Simulation summary

DFT-r2SCAN run on Ti4NbIn3 (I4/mmm) finished: V/N = 18.4 Å³/atom
DFT-r2SCAN run on CoIn2 (Fm-3m) finished: V/N = 20.1 Å³/atom; vs measured: CoIn2 (Fddd): volume = 18.46 Å³/atom (diffraction)